Computed values

Measurements on bulk La2ZnTiO6 (P21/c) find a band gap of 3.9 eV (powder, diffuse reflectance). According to PBEsol, a double perovskite lanthanum zinc titanate(010) slab (d_slab = 5.6 Å) has a calculated energy band gap of 3.26 eV.